Simulation summary

According to DFT (PBE), the rubidium gold antimonide Rb3Au3Sb2 (R-3m, No. 166) has a unit-cell edge length a of 6.636 angstrom, a unit-cell parameter c of 22.01 angstrom, a crystallographic density D_x of 6.475 g/cm³ and an average nearest-neighbor distance of 3.097 angstrom. Experiment gives Rb3Au3Sb2 (R-3m) a = 6.443, c = 21.69 Å (diffraction).

According to DFT (r2SCAN), LaPbAlNbO6 (F-43m, No. 216) ((111) in-plane biaxial strain of +1%) has a unit-cell edge length a of 7.868 angstrom, a crystallographic density D_x of 7.667 g/cm³, an average nearest-neighbor distance of 2.076 angstrom, a d_min(Nb–first shell) of 2.021 angstrom, a d_max from Nb to its first coordination shell of 2.036 angstrom and a perpendicular strain ε_⊥ along the (111) normal of -1.279 %.

According to PBE+D3(BJ), the niobium molybdenum sulfide NbMo3S8 (Imm2, No. 44) (-2.4% axial strain in the [100] direction) has a unit-cell edge length a of 3.113 angstrom, a length of lattice vector b of 23.89 angstrom, a unit-cell parameter c of 5.557 angstrom, a crystallographic density D_x of 5.121 g/cm³, an average nearest-neighbor distance of 2.399 angstrom and a d_min(Nb–first shell) of 2.423 angstrom.

According to DFT (PBE), Cd4SSe2Te (Cm) (-3% uniaxial strain along [010]) has a unit-cell edge length a of 14.62 angstrom, a length of lattice vector b of 4.269 angstrom, a unit-cell parameter c of 7.715 angstrom, a crystallographic density D_x of 5.360 g/cm³, an average nearest-neighbor distance of 2.638 angstrom and a d_min(Se–first shell) of 2.671 angstrom.

At the DFT (r2SCAN) level, the Ni-Cu-Sn compound Ni3Cu3Sn2 (R3m, No. 160) shows a unit-cell edge length a of 4.210 angstrom, a unit-cell parameter c of 20.73 angstrom, a crystallographic density D_x of 9.456 g/cm³, an average nearest-neighbor distance of 2.556 angstrom, a d_min(Cu–first shell) of 2.539 angstrom and a d_max from Cu to its first coordination shell of 3.008 angstrom.

At the DFT (PBE) level, a sheet of ScSbSe2Te shows a unit-cell edge length a of 4.059 angstrom, an average nearest-neighbor distance of 2.819 angstrom, a distance between the outermost atomic planes of 6.675 angstrom, a d_min(Sb–first shell) of 2.946 angstrom and a d_max from Sb to its first coordination shell of 3.041 angstrom.

At the rev-vdW-DF2 level, Ge4SSe2Te (Pm, No. 6) (+4.5% axial strain in the [001] direction) shows a unit-cell edge length a of 4.366 angstrom, a length of lattice vector b of 3.942 angstrom, a unit-cell parameter c of 11.57 angstrom, a crystallographic density D_x of 5.074 g/cm³, an average nearest-neighbor distance of 2.562 angstrom and a d_min(S–first shell) of 2.411 angstrom.

At the DFT (PBE) level, Zr2Mn3Si (Ama2) shows a unit-cell edge length a of 8.111 angstrom, a length of lattice vector b of 8.713 angstrom and a unit-cell parameter c of 4.955 angstrom.

At the DFT (PBEsol) level, theta-Al2O3 (C2/m) (+2% uniaxial strain along [001]) shows a unit-cell edge length a of 11.68 angstrom, a length of lattice vector b of 2.921 angstrom, a unit-cell parameter c of 5.750 angstrom, a crystallographic density D_x of 3.570 g/cm³, an average nearest-neighbor distance of 1.795 angstrom and a d_min(O–first shell) of 1.763 angstrom. Measurements on Al2O3 (C2/m) find a = 11.86, c = 5.63 Å (powder, X-ray diffraction, on the paper's own axes). Measurements on unstrained Al2O3 (θ, C2/m) find a density of 3600 kg/m³ (approximate value).

At the DFT (r2SCAN) level, the hafnium niobium titanium oxide HfNbTi2O8 (Pmmm, No. 47) ((001) in-plane biaxial strain of +2%) shows a unit-cell edge length a of 3.111 angstrom, a length of lattice vector b of 6.784 angstrom, a unit-cell parameter c of 6.619 angstrom, a crystallographic density D_x of 5.885 g/cm³, an average nearest-neighbor distance of 2.007 angstrom and a d_min(O–first shell) of 1.962 angstrom.

According to PBE+U, La8Fe4O17 (C2) has a unit-cell edge length a of 11.38 angstrom, a length of lattice vector b of 11.33 angstrom, a unit-cell parameter c of 6.898 angstrom and a β (conventional cell) of 113.7 degrees.

According to DFT (PBEsol), the zinc manganese oxide Zn2Mn3O8 (C2/m, No. 12) has a unit-cell edge length a of 9.692 angstrom, a length of lattice vector b of 5.659 angstrom, a unit-cell parameter c of 4.893 angstrom, a crystallographic density D_x of 5.354 g/cm³, an average nearest-neighbor distance of 1.884 angstrom and a β (conventional cell) of 101.8 degrees. Measurements on Zn2Mn3O8 (ordered spinel) find a density of 5.06 g/cm³ (X-ray density).